Relaxed structures from a DFT study of interstitial As in Sb2S3 (Pnma)

They can include metastable forms and reference structures, such as a clean host or a free molecule. Learned potentials proposed many of the starting structures, and made any amorphous part.

A periodic cell (AsS36Sb24, charge -3), relaxed in r2SCAN+rVV10 with forces of up to 0.13 eV/Å left:
61
Lattice="0 0 -11.2231 0 -11.4668 0 -11.522 0 0" pbc="T T T"
As -3.141 -1.297 -10.999
S -0.858 -1.183 -10.798
Sb -5.832 -6.866 -10.544
Sb -2.007 -6.826 -10.544
Sb -9.683 -6.799 -10.444
S -6.057 -1.309 -10.431
S -9.506 -1.455 -10.111
S -1.937 -9.107 -9.531
S -9.597 -9.081 -9.375
S -5.839 -9.106 -9.442
Sb -7.622 -2.559 -9.053
Sb -3.502 -2.848 -8.957
Sb -0.416 -2.776 -8.941
S -3.865 -6.256 -8.729
S -0.045 -6.222 -8.691
S -7.689 -6.146 -8.671
S -3.774 -0.718 -7.428
Sb -7.677 -8.214 -7.292
S -0.206 -0.678 -7.338
S -7.627 -0.573 -7.319
Sb -11.496 -8.268 -7.219
Sb -3.852 -8.258 -7.187
S -9.634 -3.524 -6.518
S -5.722 -3.573 -6.393
S -1.989 -3.593 -6.286
S -1.93 -7.139 -5.956
S -9.616 -7.163 -5.927
S -5.728 -7.134 -5.933
Sb -5.803 -1.236 -5.708
Sb -9.678 -1.299 -5.558
Sb -1.974 -1.215 -5.61
Sb -3.883 -4.673 -4.683
Sb -11.487 -4.608 -4.674
Sb -7.727 -4.567 -4.706
S -7.713 -9.975 -4.563
S -3.883 -9.928 -4.529
S -0.065 -9.941 -4.549
S -11.517 -2.292 -3.752
S -7.735 -2.241 -3.828
S -3.849 -2.448 -3.545
Sb -1.98 -8.711 -3.365
Sb -9.623 -8.875 -3.32
Sb -5.837 -8.833 -3.268
S -1.877 -5.36 -3.015
S -5.9 -5.236 -2.955
S -9.592 -5.14 -2.915
S -9.618 -10.916 -1.813
S -5.772 -10.889 -1.794
S -1.922 -10.699 -1.785
Sb -2.097 -3.19 -1.65
Sb -5.836 -3.135 -1.462
Sb -9.687 -3.087 -1.248
S -11.503 -7.757 -1.083
S -3.877 -7.7 -1.137
S -7.702 -7.98 -1.024
S -3.924 -4.426 -0.284
S -7.733 -4.305 -0.168
Sb -11.503 -10.065 -0.077
Sb -3.84 -10.109 -0.055
S -11.466 -4.397 -0.119
Sb -7.671 -10.335 -0.033

A periodic cell (AsS36Sb24, charge -1), relaxed in r2SCAN+rVV10:
61
Lattice="0 0 -11.2231 0 -11.4668 0 -11.522 0 0" pbc="T T T"
Sb -7.707 -10.234 -11.151
Sb -11.499 -10.217 -11.138
Sb -9.563 -6.853 -10.284
Sb -5.79 -6.807 -10.264
Sb -1.792 -6.801 -10.248
S -5.815 -1.529 -10.157
S -9.636 -1.489 -10.12
S -1.937 -1.519 -10.148
S -9.594 -9.177 -9.387
S -1.837 -9.055 -9.172
S -5.79 -9.038 -9.159
Sb -7.734 -2.629 -8.868
Sb -3.873 -2.6 -8.907
Sb -0.01 -2.614 -8.866
S -3.808 -6.149 -8.497
S -11.371 -6.208 -8.433
S -7.792 -6.207 -8.44
S -7.659 -0.569 -7.42
S -3.866 -0.567 -7.405
S -0.063 -0.552 -7.41
Sb -3.817 -8.291 -7.227
Sb -11.492 -8.318 -7.074
Sb -7.658 -8.318 -7.114
S -9.601 -3.443 -6.665
S -5.754 -3.478 -6.597
S -1.954 -3.464 -6.592
S -5.755 -7.249 -5.796
S -1.883 -7.249 -5.765
S -9.573 -7.251 -5.656
Sb -5.806 -1.193 -5.656
Sb -1.947 -1.182 -5.656
Sb -9.632 -1.144 -5.634
Sb -7.731 -4.551 -4.869
Sb -11.489 -4.54 -4.853
Sb -3.843 -4.548 -4.821
S -11.383 -10.264 -4.616
S -7.831 -10.291 -4.619
S -3.891 -10.107 -4.583
S -11.507 -2.254 -3.903
S -7.726 -2.262 -3.902
S -3.85 -2.291 -3.842
Sb -9.605 -8.987 -3.498
Sb -5.838 -8.911 -3.469
Sb -1.923 -8.925 -3.461
S -9.609 -5.172 -3.08
S -5.867 -5.121 -3.126
S -1.821 -5.117 -3.109
S -3.861 -7.442 -2.473
S -1.948 -10.957 -1.739
S -5.745 -10.933 -1.743
S -9.592 -10.914 -1.577
Sb -9.592 -3.162 -1.554
Sb -5.777 -3.153 -1.557
Sb -1.884 -3.145 -1.548
S -7.61 -7.938 -0.808
S -0.038 -7.936 -0.83
As -3.8 -8.064 -0.381
S -3.83 -4.305 -0.356
S -11.495 -4.288 -0.291
S -7.688 -4.291 -0.302
Sb -3.847 -10.676 -0.115

A periodic cell (AsS36Sb24, charge +1), relaxed in r2SCAN+rVV10 with forces of up to 0.11 eV/Å left:
61
Lattice="0 0 -11.2231 0 -11.4668 0 -11.522 0 0" pbc="T T T"
Sb -9.544 -6.87 -10.478
Sb -5.735 -6.894 -10.487
Sb -1.831 -6.844 -10.503
S -6.184 -1.568 -10.193
S -1.51 -1.26 -10.249
S -9.73 -1.443 -10.123
S -5.694 -9.156 -9.506
S -9.57 -9.123 -9.461
S -1.886 -9.121 -9.549
As -3.59 -1.002 -9.385
Sb -4.663 -3.441 -9.284
Sb -7.965 -2.658 -8.907
Sb -0.027 -2.602 -8.83
S -3.756 -6.259 -8.724
S -11.49 -6.195 -8.723
S -7.628 -6.224 -8.715
S -7.763 -0.613 -7.335
S -0.004 -0.57 -7.278
S -3.679 -0.297 -7.266
Sb -7.625 -8.26 -7.224
Sb -11.476 -8.227 -7.217
Sb -3.785 -8.265 -7.123
S -5.745 -3.428 -6.563
S -9.655 -3.452 -6.467
S -1.97 -3.434 -6.548
S -9.54 -7.156 -5.949
S -5.712 -7.138 -5.927
S -1.86 -7.123 -5.909
Sb -5.869 -1.2 -5.555
Sb -9.629 -1.128 -5.596
Sb -1.889 -1.2 -5.511
Sb -0.022 -4.57 -4.852
Sb -7.707 -4.604 -4.829
Sb -3.833 -4.547 -4.849
S -11.507 -9.983 -4.6
S -7.676 -10.023 -4.623
S -3.829 -9.952 -4.574
S -7.632 -2.287 -3.858
S -3.886 -2.304 -3.784
S -0.015 -2.32 -3.771
Sb -9.577 -8.925 -3.336
Sb -5.774 -8.893 -3.34
Sb -1.883 -8.845 -3.325
S -9.582 -5.185 -3.091
S -5.781 -5.227 -3.077
S -1.944 -5.168 -3.041
S -9.553 -10.936 -1.807
S -5.76 -10.929 -1.805
S -1.875 -10.88 -1.829
Sb -5.842 -3.164 -1.698
Sb -1.807 -3.076 -1.703
Sb -9.591 -3.189 -1.513
S -11.47 -7.916 -1.064
S -3.83 -7.848 -1.144
S -7.651 -7.978 -1
S -3.836 -4.192 -0.357
S -11.517 -4.252 -0.31
S -7.71 -4.339 -0.301
Sb -7.684 -10.262 -0.057
Sb -11.517 -10.187 -0.06
Sb -3.831 -10.104 -0.146

A periodic cell (AsS36Sb24, charge +5), relaxed in r2SCAN+rVV10 with forces of up to 0.22 eV/Å left:
61
Lattice="0 0 -11.2231 0 -11.4668 0 -11.522 0 0" pbc="T T T"
Sb -5.818 -6.958 -10.613
Sb -1.96 -6.961 -10.391
Sb -9.664 -6.943 -10.384
S -9.791 -1.378 -10.203
S -1.769 -1.43 -10.2
S -5.737 -1.466 -10.113
Sb -0.03 -10.98 -9.715
S -5.793 -9.303 -9.631
S -9.64 -9.29 -9.367
S -1.949 -9.292 -9.34
S -3.874 -6.361 -8.785
S -7.727 -6.349 -8.785
Sb -11.496 -2.752 -8.818
S -0.033 -6.218 -8.666
Sb -7.618 -2.475 -8.723
Sb -3.841 -2.488 -8.737
S -11.518 -0.526 -7.434
S -7.709 -0.403 -7.357
S -3.763 -0.42 -7.359
Sb -7.629 -8.304 -7.123
Sb -3.919 -8.314 -7.128
Sb -0.004 -8.242 -7.121
S -5.758 -3.283 -6.852
S -9.59 -3.369 -6.627
S -1.871 -3.382 -6.621
S -9.528 -7.132 -5.924
S -5.771 -7.099 -5.931
S -1.999 -7.15 -5.929
Sb -5.725 -1.047 -5.701
Sb -9.456 -1.176 -5.468
Sb -1.997 -1.185 -5.481
Sb -11.468 -4.503 -4.897
Sb -3.8 -4.551 -4.777
Sb -7.631 -4.533 -4.778
S -0.053 -9.861 -4.736
S -7.701 -9.988 -4.58
S -3.916 -9.997 -4.572
S -7.631 -2.194 -3.911
S -3.843 -2.206 -3.931
S -11.492 -2.3 -3.817
Sb -9.619 -8.721 -3.551
Sb -1.991 -8.719 -3.553
Sb -5.8 -8.865 -3.261
S -9.516 -5.197 -3.136
S -1.924 -5.208 -3.148
S -5.722 -5.109 -3.083
S -9.715 -10.97 -2.07
S -1.862 -10.981 -2.071
S -5.795 -10.977 -1.82
Sb -9.551 -3.211 -1.56
Sb -1.863 -3.216 -1.571
Sb -5.709 -3.156 -1.35
S -0.036 -8.075 -1.186
As -0.032 -10.243 -1.097
S -7.765 -8.066 -1.019
S -3.824 -8.064 -1.021
S -11.467 -4.358 -0.346
S -7.639 -4.311 -0.235
S -3.756 -4.309 -0.245
Sb -7.634 -10.319 -0.052
Sb -3.96 -10.33 -0.077

A periodic cell (AsS36Sb24, charge -2, atomic moments summing to 0.6 μB), relaxed in r2SCAN+rVV10 with forces of up to 0.11 eV/Å left:
61
Lattice="0 0 -11.2231 0 -11.4668 0 -11.522 0 0" pbc="T T T"
As -3.367 -1.321 -10.873
S -1.073 -1.199 -10.783
Sb -9.596 -6.848 -10.52
Sb -5.8 -6.841 -10.546
Sb -1.926 -6.807 -10.505
S -6.151 -1.274 -10.425
S -9.598 -1.45 -10.138
S -1.93 -9.11 -9.561
S -5.773 -9.131 -9.537
S -9.595 -9.082 -9.427
Sb -7.715 -2.556 -9.064
Sb -0.495 -2.692 -8.862
S -3.845 -6.254 -8.745
S -7.655 -6.187 -8.718
S -0.025 -6.204 -8.728
Sb -3.535 -2.798 -8.735
Sb -11.499 -8.242 -7.251
Sb -7.668 -8.23 -7.276
S -3.765 -0.692 -7.301
S -0.204 -0.67 -7.314
S -7.688 -0.592 -7.29
Sb -3.83 -8.253 -7.203
S -9.655 -3.547 -6.482
S -5.776 -3.567 -6.4
S -1.946 -3.571 -6.238
S -9.584 -7.151 -5.975
S -5.725 -7.135 -5.951
S -1.919 -7.128 -5.972
Sb -9.617 -1.279 -5.609
Sb -5.812 -1.263 -5.592
Sb -1.957 -1.218 -5.479
Sb -11.462 -4.633 -4.669
Sb -7.729 -4.593 -4.686
Sb -3.926 -4.631 -4.707
S -7.699 -9.975 -4.594
S -3.875 -9.933 -4.552
S -0.045 -9.939 -4.598
S -7.743 -2.263 -3.797
S -11.514 -2.358 -3.671
S -3.892 -2.391 -3.637
Sb -1.943 -8.753 -3.379
Sb -9.612 -8.887 -3.325
Sb -5.819 -8.823 -3.324
S -1.918 -5.365 -3.006
S -9.569 -5.169 -2.902
S -5.861 -5.216 -2.935
S -9.607 -10.932 -1.849
S -5.761 -10.859 -1.8
S -1.91 -10.747 -1.829
Sb -1.923 -3.281 -1.674
Sb -5.789 -3.114 -1.455
Sb -9.645 -3.071 -1.293
S -11.485 -7.816 -1.097
S -3.854 -7.757 -1.145
S -7.707 -7.957 -1.036
S -0.002 -4.353 -0.224
S -7.711 -4.292 -0.167
S -3.87 -4.313 -0.223
Sb -11.504 -10.122 -0.114
Sb -3.836 -10.071 -0.1
Sb -7.667 -10.328 -0.043

A periodic cell (AsS36Sb24, charge +2, atomic moments summing to 0.6 μB), relaxed in r2SCAN+rVV10 with forces of up to 0.11 eV/Å left:
61
Lattice="0 0 -11.2231 0 -11.4668 0 -11.522 0 0" pbc="T T T"
Sb -1.919 -6.64 -10.632
Sb -9.584 -6.846 -10.541
Sb -5.777 -6.84 -10.489
S -1.982 -1.794 -10.09
S -9.627 -1.564 -10.076
S -5.792 -1.486 -10.129
S -1.951 -8.826 -9.593
S -9.643 -9.102 -9.509
S -5.774 -9.102 -9.484
As -1.549 -11.417 -8.904
Sb -7.676 -2.646 -8.909
S -3.881 -6.123 -8.751
S -0.002 -6.14 -8.767
Sb -11.346 -2.949 -8.776
Sb -4.024 -2.749 -8.754
S -7.696 -6.198 -8.73
S -0.05 -0.737 -7.406
S -7.629 -0.587 -7.354
S -3.836 -0.639 -7.357
Sb -3.832 -8.162 -7.28
Sb -7.691 -8.224 -7.248
Sb -0.016 -8.153 -7.215
S -9.637 -3.458 -6.66
S -5.747 -3.5 -6.535
S -1.936 -3.548 -6.536
S -5.77 -7.165 -5.93
S -9.604 -7.136 -5.926
S -1.928 -7.101 -5.921
Sb -5.73 -1.184 -5.632
Sb -9.364 -1.249 -5.537
Sb -1.933 -1.32 -5.437
Sb -3.858 -4.627 -4.854
Sb -11.499 -4.637 -4.793
Sb -7.646 -4.665 -4.698
S -7.738 -10.076 -4.589
S -3.886 -10.047 -4.616
S -0.04 -10.035 -4.629
S -7.706 -2.269 -3.902
S -3.823 -2.345 -3.821
S -0.001 -2.342 -3.823
Sb -9.644 -8.944 -3.359
Sb -5.792 -8.941 -3.371
Sb -1.953 -8.949 -3.371
S -1.906 -5.254 -3.072
S -9.572 -5.174 -3.005
S -5.805 -5.151 -3.022
S -5.765 -10.915 -1.753
S -1.942 -10.925 -1.773
S -9.66 -10.913 -1.744
Sb -1.879 -3.167 -1.735
Sb -9.555 -3.114 -1.459
Sb -5.759 -3.082 -1.423
S -3.865 -7.921 -1.068
S -0.036 -7.842 -1.079
S -7.708 -7.988 -1.026
S -11.479 -4.236 -0.32
S -3.838 -4.207 -0.323
S -7.651 -4.286 -0.239
Sb -3.89 -10.178 -0.082
Sb -0.047 -10.116 -0.053
Sb -7.724 -10.231 -0.009

A periodic cell (AsS36Sb24, charge +4, atomic moments summing to 0.7 μB), relaxed in r2SCAN+rVV10 with forces of up to 0.27 eV/Å left:
61
Lattice="0 0 -11.2231 0 -11.4668 0 -11.522 0 0" pbc="T T T"
Sb -5.803 -6.936 -10.626
Sb -9.628 -6.901 -10.432
Sb -1.964 -6.921 -10.442
S -5.747 -1.462 -10.104
S -1.792 -1.475 -10.146
S -9.752 -1.438 -10.139
S -5.791 -9.282 -9.659
Sb -0.027 -10.963 -9.628
S -9.585 -9.22 -9.424
S -1.996 -9.225 -9.4
S -7.699 -6.306 -8.806
S -3.879 -6.314 -8.806
Sb -11.501 -2.784 -8.797
S -0.027 -6.211 -8.715
Sb -7.635 -2.495 -8.735
Sb -3.861 -2.511 -8.743
S -11.513 -0.654 -7.302
S -3.77 -0.456 -7.337
S -7.714 -0.441 -7.335
Sb -7.632 -8.281 -7.165
Sb -3.902 -8.282 -7.171
Sb -0.004 -8.21 -7.146
S -5.753 -3.327 -6.769
S -9.573 -3.416 -6.574
S -1.898 -3.426 -6.564
S -9.533 -7.111 -5.962
S -5.766 -7.077 -5.964
S -1.986 -7.12 -5.962
Sb -5.733 -1.089 -5.665
Sb -9.481 -1.197 -5.458
Sb -1.987 -1.203 -5.462
Sb -11.485 -4.531 -4.872
S -0.046 -9.853 -4.76
Sb -7.63 -4.559 -4.762
Sb -3.814 -4.565 -4.769
S -7.695 -9.975 -4.618
S -3.913 -9.98 -4.61
S -7.624 -2.239 -3.871
S -3.859 -2.244 -3.883
S -11.499 -2.315 -3.804
Sb -9.614 -8.734 -3.551
Sb -1.983 -8.739 -3.541
Sb -5.795 -8.859 -3.307
S -9.531 -5.203 -3.107
S -1.925 -5.215 -3.117
S -5.727 -5.158 -3.042
S -1.858 -10.951 -2.087
S -9.709 -10.941 -2.091
S -5.792 -10.954 -1.843
Sb -9.555 -3.205 -1.554
Sb -1.877 -3.21 -1.565
Sb -5.715 -3.172 -1.395
S -0.029 -8.029 -1.236
As -0.024 -10.21 -1.052
S -7.753 -8.041 -1.055
S -3.823 -8.048 -1.06
S -11.475 -4.344 -0.338
S -7.649 -4.3 -0.234
S -3.767 -4.299 -0.242
Sb -7.653 -10.294 -0.082
Sb -3.942 -10.308 -0.096

A periodic cell (AsS36Sb24, charge +3), relaxed in r2SCAN+rVV10 with forces of up to 0.12 eV/Å left:
61
Lattice="0 0 -11.2231 0 -11.4668 0 -11.522 0 0" pbc="T T T"
Sb -11.456 -10.255 -11.184
Sb -4.067 -9.95 -11.087
Sb -9.648 -6.869 -10.511
Sb -1.942 -6.848 -10.484
Sb -5.836 -6.76 -10.439
S -9.558 -1.47 -10.118
S -5.735 -1.383 -10.138
S -1.951 -1.212 -10.021
S -5.786 -9.11 -9.463
S -2.011 -9.139 -9.502
S -9.621 -9.09 -9.404
Sb -7.623 -2.558 -8.954
Sb -3.889 -2.522 -8.799
S -7.674 -6.205 -8.7
S -3.85 -6.19 -8.692
S -0.056 -6.211 -8.7
Sb -11.312 -2.6 -8.67
S -7.646 -0.508 -7.351
S -0.002 -0.492 -7.383
Sb -11.44 -8.284 -7.311
S -3.818 -0.503 -7.316
Sb -3.908 -8.24 -7.24
Sb -7.677 -8.216 -7.137
S -9.644 -3.371 -6.707
S -5.709 -3.403 -6.623
S -1.875 -3.436 -6.602
S -1.938 -7.218 -5.886
S -9.608 -7.148 -5.948
S -5.753 -7.126 -5.886
Sb -9.512 -1.104 -5.662
Sb -1.9 -1.179 -5.567
Sb -5.747 -1.139 -5.604
Sb -3.871 -4.535 -4.99
Sb -11.472 -4.563 -4.878
Sb -7.636 -4.59 -4.742
S -7.74 -9.965 -4.562
S -3.906 -10.042 -4.552
S -0.03 -9.999 -4.609
S -7.709 -2.262 -3.911
S -3.782 -2.333 -3.868
S -0.032 -2.362 -3.753
Sb -1.972 -8.705 -3.703
Sb -9.655 -8.861 -3.305
Sb -5.809 -8.854 -3.309
S -1.89 -5.35 -3.205
S -9.548 -5.198 -3.067
S -5.745 -5.172 -3.113
S -1.51 -11.126 -1.92
S -9.605 -10.909 -1.77
S -5.832 -10.859 -1.742
Sb -1.844 -3.415 -1.746
Sb -9.565 -3.146 -1.566
Sb -5.714 -3.146 -1.557
S -3.847 -7.879 -1.063
S -7.726 -7.955 -0.98
S -0.01 -7.999 -0.958
As -2.871 -0.972 -0.814
S -3.811 -4.273 -0.325
S -11.508 -4.245 -0.319
S -7.611 -4.248 -0.281
Sb -7.746 -10.273 -0.107

A periodic cell (AsS36Sb24, charge +3), relaxed in r2SCAN+rVV10 with forces of up to 0.10 eV/Å left:
61
Lattice="0 0 -11.2231 0 -11.4668 0 -11.522 0 0" pbc="T T T"
Sb -3.84 -10.543 -11.101
Sb -11.502 -10.328 -11.15
Sb -7.699 -10.322 -11.142
Sb -9.595 -6.976 -10.484
Sb -5.764 -7.012 -10.329
Sb -1.9 -7.016 -10.323
S -9.636 -1.425 -10.222
S -5.804 -1.493 -10.118
S -1.941 -1.541 -10.127
S -5.744 -9.272 -9.38
S -1.927 -9.279 -9.372
S -9.593 -9.198 -9.427
Sb -11.508 -2.678 -9.069
Sb -7.741 -2.676 -9.103
S -7.642 -6.274 -8.694
S -0.019 -6.278 -8.69
Sb -3.878 -2.56 -8.726
S -3.832 -6.271 -8.633
S -11.494 -0.619 -7.417
S -7.742 -0.625 -7.417
S -3.861 -0.489 -7.361
Sb -11.512 -8.26 -7.075
Sb -7.645 -8.256 -7.08
Sb -3.814 -8.271 -7.056
S -5.78 -3.411 -6.617
S -1.931 -3.399 -6.63
S -9.591 -3.517 -6.485
S -9.572 -7.113 -5.859
S -5.732 -7.17 -5.806
S -1.892 -7.169 -5.809
Sb -9.632 -1.044 -5.77
Sb -5.796 -1.093 -5.626
Sb -1.939 -1.103 -5.6
Sb -3.849 -4.393 -5.144
Sb -11.391 -4.52 -4.892
Sb -7.822 -4.527 -4.884
S -11.517 -10.063 -4.532
S -7.705 -10.069 -4.531
S -3.853 -10.108 -4.528
S -3.846 -2.216 -3.938
S -7.614 -2.307 -3.769
S -0.067 -2.302 -3.807
Sb -5.767 -9.051 -3.212
Sb -1.939 -9.053 -3.203
Sb -9.61 -8.984 -3.207
S -9.608 -5.152 -3.083
S -5.671 -5.078 -3.024
S -1.992 -5.078 -3.025
As -3.836 -5.78 -1.812
S -5.785 -11.073 -1.69
S -1.891 -11.076 -1.692
S -9.6 -10.992 -1.7
Sb -5.888 -2.869 -1.7
Sb -9.6 -3.043 -1.589
Sb -1.767 -2.899 -1.643
S -7.667 -8.076 -0.952
S -0.002 -8.08 -0.955
S -3.83 -8.355 -0.904
S -11.498 -4.181 -0.35
S -7.664 -4.153 -0.369
S -3.787 -4.092 -0.331

A periodic cell (AsS36Sb24, charge +2, atomic moments summing to 0.6 μB), relaxed in r2SCAN+rVV10 with forces of up to 0.10 eV/Å left:
61
Lattice="0 0 -11.2231 0 -11.4668 0 -11.522 0 0" pbc="T T T"
Sb -7.665 -10.359 -11.156
Sb -0.042 -10.37 -11.19
Sb -9.622 -6.969 -10.544
Sb -5.737 -6.911 -10.514
Sb -1.959 -6.912 -10.468
S -9.604 -1.545 -10.161
S -1.917 -1.453 -10.184
S -5.761 -1.433 -10.198
S -9.624 -9.209 -9.476
S -5.8 -9.168 -9.494
S -1.879 -9.157 -9.394
Sb -3.827 -2.522 -8.959
S -7.669 -6.253 -8.812
S -3.864 -6.264 -8.768
Sb -7.605 -2.571 -8.82
Sb -0.07 -2.6 -8.788
S -11.509 -6.264 -8.725
Sb -0.151 -8.344 -7.358
S -11.498 -0.503 -7.434
S -7.675 -0.494 -7.42
S -3.84 -0.514 -7.417
Sb -7.598 -8.268 -7.329
Sb -3.87 -8.305 -7.182
S -9.566 -3.376 -6.664
S -1.918 -3.39 -6.681
S -5.729 -3.367 -6.629
S -9.548 -6.948 -6.138
S -5.755 -7.159 -5.963
S -1.954 -7.214 -5.975
Sb -9.605 -1.12 -5.633
Sb -1.898 -1.144 -5.628
Sb -5.716 -1.048 -5.649
Sb -7.48 -4.275 -4.96
Sb -0.011 -4.525 -4.942
Sb -3.76 -4.536 -4.8
S -3.894 -10.026 -4.595
S -0.039 -10.019 -4.602
S -7.733 -10.027 -4.545
As -8.617 -6.872 -4.087
S -11.5 -2.272 -3.94
S -3.8 -2.23 -3.905
S -7.657 -2.11 -3.854
Sb -5.813 -8.918 -3.335
Sb -1.95 -8.94 -3.332
Sb -9.701 -9.22 -3.072
S -9.833 -5.28 -3.088
S -1.891 -5.176 -3.136
S -5.706 -5.106 -3.14
S -5.763 -10.957 -1.78
S -1.942 -10.99 -1.806
S -9.624 -11.263 -1.625
Sb -1.856 -3.159 -1.568
Sb -5.717 -3.111 -1.554
Sb -9.555 -2.962 -1.167
S -11.514 -8.14 -1.051
S -7.758 -8.145 -1.05
S -3.805 -8.053 -0.994
S -11.484 -4.308 -0.286
S -7.613 -4.299 -0.316
S -3.786 -4.267 -0.349
Sb -3.862 -10.366 -0.126

A periodic cell (AsS36Sb24, charge +1), relaxed in r2SCAN+rVV10 with forces of up to 0.11 eV/Å left:
61
Lattice="0 0 -11.2231 0 -11.4668 0 -11.522 0 0" pbc="T T T"
As -3.388 -1.675 -10.899
S -1.198 -1.339 -10.693
Sb -9.556 -6.876 -10.532
Sb -5.739 -6.84 -10.481
Sb -1.854 -6.843 -10.48
S -9.629 -1.541 -10.096
S -6.039 -1.509 -9.922
S -9.551 -9.125 -9.491
S -5.719 -9.117 -9.535
S -1.891 -9.113 -9.516
Sb -0.016 -2.663 -8.936
Sb -7.857 -2.746 -8.838
S -11.483 -6.226 -8.739
S -7.619 -6.224 -8.724
S -3.817 -6.204 -8.721
Sb -4.202 -2.649 -8.591
S -0.097 -0.628 -7.383
Sb -11.475 -8.276 -7.25
S -7.817 -0.666 -7.285
S -3.912 -0.568 -7.287
Sb -7.631 -8.256 -7.229
Sb -3.809 -8.243 -7.243
S -9.686 -3.523 -6.505
S -1.996 -3.519 -6.545
S -5.882 -3.49 -6.447
S -9.554 -7.172 -5.962
S -1.871 -7.176 -5.976
S -5.715 -7.164 -5.927
Sb -9.731 -1.196 -5.646
Sb -2.009 -1.236 -5.585
Sb -5.933 -1.212 -5.483
Sb -0.021 -4.661 -4.884
Sb -3.908 -4.628 -4.839
Sb -7.76 -4.649 -4.733
S -11.518 -10.019 -4.618
S -7.678 -10.047 -4.608
S -3.836 -10.012 -4.595
S -3.886 -2.364 -3.79
S -0.05 -2.411 -3.82
S -7.757 -2.345 -3.77
Sb -9.595 -8.942 -3.35
Sb -5.761 -8.914 -3.366
Sb -1.913 -8.861 -3.392
S -1.977 -5.361 -3.125
S -9.641 -5.251 -3.04
S -5.781 -5.227 -2.989
Sb -1.73 -3.259 -1.882
S -9.568 -10.944 -1.802
S -5.725 -10.919 -1.786
S -1.878 -10.85 -1.834
Sb -5.851 -3.124 -1.667
Sb -9.621 -3.226 -1.49
S -11.472 -7.881 -1.073
S -3.812 -7.918 -1.123
S -7.652 -7.985 -1.034
S -11.511 -4.413 -0.336
S -7.689 -4.288 -0.269
S -3.787 -3.99 -0.271
Sb -11.479 -10.155 -0.099
Sb -3.803 -10.156 -0.133
Sb -7.661 -10.24 -0.039

A periodic cell (AsS36Sb24, charge +1), relaxed in r2SCAN+rVV10 with forces of up to 0.12 eV/Å left:
61
Lattice="0 0 -11.2231 0 -11.4668 0 -11.522 0 0" pbc="T T T"
Sb -7.744 -10.408 -11.189
Sb -5.793 -7 -10.537
Sb -9.612 -6.947 -10.525
Sb -1.881 -6.918 -10.523
S -9.611 -1.443 -10.217
S -1.936 -1.431 -10.161
S -5.803 -1.595 -10.079
S -9.591 -9.189 -9.464
S -5.781 -9.244 -9.486
S -1.96 -9.172 -9.513
Sb -0.006 -2.498 -8.931
S -3.827 -6.278 -8.828
S -0.024 -6.274 -8.798
Sb -7.802 -2.637 -8.792
S -7.675 -6.308 -8.743
Sb -3.751 -2.613 -8.748
Sb -3.75 -8.297 -7.353
S -11.486 -0.485 -7.422
S -7.712 -0.526 -7.437
S -3.86 -0.495 -7.417
Sb -7.805 -8.37 -7.296
Sb -0.022 -8.309 -7.222
S -5.763 -3.349 -6.684
S -1.884 -3.331 -6.662
S -9.633 -3.399 -6.629
S -5.726 -6.981 -6.19
S -9.633 -7.191 -5.999
S -1.901 -7.184 -5.998
Sb -9.583 -1.113 -5.632
Sb -5.767 -1.099 -5.621
Sb -1.901 -1.068 -5.629
Sb -7.752 -4.499 -4.971
Sb -3.799 -4.315 -4.901
Sb -0.018 -4.53 -4.777
S -7.788 -10.016 -4.668
S -3.93 -9.986 -4.559
S -0.07 -10.033 -4.613
As -4.777 -6.996 -4.122
S -7.658 -2.272 -3.934
S -0.019 -2.233 -3.879
S -3.832 -2.049 -3.892
Sb -9.656 -8.947 -3.383
Sb -1.991 -8.917 -3.346
S -5.77 -5.119 -3.255
S -9.59 -5.18 -3.142
S -1.948 -5.109 -3.105
Sb -5.898 -9.224 -3.016
S -9.626 -10.984 -1.823
S -1.935 -10.969 -1.815
S -5.758 -11.424 -1.587
Sb -9.553 -3.163 -1.562
Sb -1.903 -3.111 -1.541
S -3.963 -8.2 -1.106
Sb -5.739 -2.904 -1.106
S -11.509 -8.055 -1.031
S -7.699 -8.144 -1.031
S -11.486 -4.264 -0.353
S -7.675 -4.326 -0.283
S -3.786 -4.269 -0.272
Sb -0.033 -10.356 -0.129
Sb -3.876 -10.434 -0.004

A periodic cell (AsS36Sb24, atomic moments summing to 0.6 μB), relaxed in r2SCAN+rVV10 with forces of up to 0.15 eV/Å left:
61
Lattice="0 0 -11.2231 0 -11.4668 0 -11.522 0 0" pbc="T T T"
Sb -7.739 -10.407 -11.166
Sb -3.906 -10.367 -11.198
As -6.507 -4.294 -10.75
Sb -5.799 -7.083 -10.377
Sb -1.938 -6.97 -10.433
Sb -9.651 -7.148 -10.315
S -9.542 -1.497 -10.26
S -1.874 -1.423 -10.228
S -5.678 -1.334 -10.153
S -1.946 -9.227 -9.451
S -5.781 -9.382 -9.38
S -9.655 -9.431 -9.339
Sb -11.474 -2.544 -8.981
Sb -3.793 -2.493 -8.916
Sb -7.643 -2.444 -8.781
S -7.719 -6.404 -8.656
S -3.894 -6.287 -8.708
S -0.06 -6.278 -8.647
S -11.477 -0.52 -7.478
S -3.785 -0.461 -7.439
S -7.655 -0.37 -7.381
Sb -7.683 -8.395 -7.075
Sb -3.852 -8.287 -7.119
Sb -0.026 -8.301 -7.126
S -9.521 -3.356 -6.718
S -1.89 -3.377 -6.719
S -5.744 -3.337 -6.733
S -9.601 -7.227 -5.89
S -5.77 -7.195 -5.883
S -1.943 -7.176 -5.872
Sb -9.575 -1.104 -5.667
Sb -1.895 -1.101 -5.73
Sb -5.724 -1.094 -5.65
Sb -11.47 -4.524 -5.003
Sb -7.611 -4.475 -4.914
Sb -3.772 -4.503 -4.929
S -7.724 -10.04 -4.503
S -3.904 -10.029 -4.531
S -0.042 -10.029 -4.53
S -11.448 -2.263 -3.987
S -7.63 -2.202 -3.957
S -3.782 -2.206 -4.028
S -9.607 -5.13 -3.269
Sb -9.654 -8.952 -3.222
Sb -1.964 -8.952 -3.229
Sb -5.803 -8.949 -3.218
S -1.854 -5.087 -3.244
S -5.706 -5.102 -3.126
S -9.646 -11.006 -1.754
S -1.972 -11.003 -1.782
S -5.791 -10.992 -1.746
Sb -9.648 -3.13 -1.694
Sb -1.802 -3.048 -1.678
Sb -5.457 -3.091 -1.601
S -3.879 -8.082 -0.967
S -0.054 -8.114 -1
S -7.73 -8.136 -0.909
S -0.011 -4.234 -0.461
S -3.573 -4.235 -0.439
S -8.45 -4.867 -0.331
Sb -0.073 -10.383 -0.002
